We ran r2SCAN on Y₄MgZnS₈ (space group F4̄3m) (+0.75% uniaxial strain along [111]) and found that its volume is 24.2 Å³ per atom.
When Hf₂ZrTiO₈ (space group Cmm2) (-1% uniaxial strain along [100]) is calculated with PBE, the volume is 12.2 Å³ per atom.
When Hf₂TiVO₈ (space group Cm) (+1% biaxial strain in the (100) plane) is calculated with r2SCAN, the volume is 13.2 Å³ per atom.
We ran SevenNet-l3i5 (machine-learned potential) on Ba₃SrZr₂O₈ (space group Amm2) (+1.5% uniaxial strain along [001]) and found that its volume is 17.3 Å³ per atom.
We ran MACE-MPA-0+D3(BJ) (machine-learned potential) on B1 rubidium fluoride and found that its volume is 22.4 Å³ per atom. As measured, it has a volume of 22.43 Å³/atom (diffraction).
When ordered Cd₀.₅Hg₀.₅Se (space group P4̄m2) is calculated with PET-MAD-S 1.6 (machine-learned potential), the volume is 29.3 Å³ per atom.
When fluorite titanium(IV) oxide is calculated with AM05+SOC, the volume is 9.1 Å³ per atom. Experimentally, TiO2 (P42/mnm) has a volume of 10.38 Å³/atom (diffraction).
When Rb2O6BrCl (space group Cm) is calculated with PBE, the volume is 18.4 Å³ per atom.
When CaCoSi₂O₆ (space group C2/c) is calculated with r2SCAN, the volume is 11.0 Å³ per atom. In experiments on it, the volume is 11.09 Å³/atom (diffraction).
We ran PET-MAD-S 1.6 (machine-learned potential) on Mg₃Al₂O₆ (space group R3m) and found that its volume is 10.5 Å³ per atom.
We ran r2SCAN+D4 on zinc-blende cadmium(II) selenide and found that its volume is 28.6 Å³ per atom. Experiment gives CdSe (P63mc) a volume of 28.05 Å³/atom (diffraction).
We ran r2SCAN on AlMn (space group P4/mmm) (remark: not the ground state; doubtful: it relaxed to a cell whose proportions differ from the given one's by over 8%) and found that its volume is 14.2 Å³ per atom.
We ran r2SCAN+D3(BJ) on Mo₃ReS₄Te₄ (space group Pm) (+0.8% biaxial strain in the (001) plane) and found that its volume is 21.5 Å³ per atom.
We ran LDA on WC-type tantalum monoarsenide and found that its volume is 16.7 Å³ per atom.
We ran r2SCAN+D3(BJ)+SOC on InP (space group R-3m) and found that its volume is 25.5 Å³ per atom. When InP (F-43m) is measured, the volume is 25.27 Å³/atom (diffraction).
We ran PBEsol on Si₂CGe (space group Pm) (-2.25% biaxial strain in the (001) plane) and found that its volume is 14.4 Å³ per atom.
When Li₂Cr₃NbO₈ (space group Cc) is calculated with PBE+U, the volume is 10.6 Å³ per atom.
We ran PBE on delta′-niobium(III) nitride (space group P6₃/mmc) (at 20 GPa) and found that its volume is 10.1 Å³ per atom. Experimentally, NbN (P63/mmc) at ambient pressure has a volume of 10.55 Å³/atom (diffraction).
We ran rigid-ion Morse (force field) on ordered Mg₀.₅Zn₀.₅O (space group P3m1) (P3m1 order with 17% unlike pairs) and found that its volume is 11.8 Å³ per atom.
When Pb4Ni2W2O13 (space group Imm2) is calculated with PBE+U, the volume is 13.8 Å³ per atom.
When Hf₂SiGeO₈ (space group I4̄) is calculated with PBEsol, the volume is 9.9 Å³ per atom.
When ordered ZnS₀.₅Se₀.₅ (space group P3m1) is calculated with r2SCAN, the volume is 21.1 Å³ per atom.
We ran PBEsol on clinoenstatite (MgSiO3) (space group P21/c) (+1.6% biaxial strain in the (010) plane) and found that its volume is 10.7 Å³ per atom. Measurements on unstrained MgSiO3 (P21/c) find a volume of 10.45 Å³/atom (diffraction).
We ran LDA on LaY (space group R3̄m) (at 4 GPa) and found that its volume is 28.2 Å³ per atom.
We ran PBE+D3(BJ) on hexagonal zinc monoselenide and found that its volume is 22.9 Å³ per atom. In the lab, it shows a volume of 22.39 Å³/atom (diffraction).
We ran PBEsol on SiGe (space group Cm) and found that its volume is 21.9 Å³ per atom.
We ran Stillinger-Weber (force field) on CdHgSSe (space group P3m1) (at 4 GPa) and found that its volume is 24.8 Å³ per atom.
When T2-Mo₅B₂Si (+1.2% biaxial strain in the (001) plane) is calculated with r2SCAN, the volume is 12.7 Å³ per atom. Measurements on unstrained Mo5B2Si (I4/mcm) find a volume of 12.47 Å³/atom (diffraction).
When HfNbCN (space group P4/mmm) (+1.5% biaxial strain in the (001) plane) is calculated with PBEsol, the volume is 11.5 Å³ per atom.
We ran PBE on BaCeO₂F₂ (space group R3m) (-0.5% biaxial strain in the (10-10) plane) and found that its volume is 16.9 Å³ per atom.
When Ga₂S₂Te (space group I4₁md) (+2.4% biaxial strain in the (001) plane) is calculated with PET-OMat-S+D3(BJ) (machine-learned potential), the volume is 25.9 Å³ per atom.
We ran PET-MAD-S 1.6 (machine-learned potential) on PtCu3 (space group C2/m) and found that its volume is 12.6 Å³ per atom.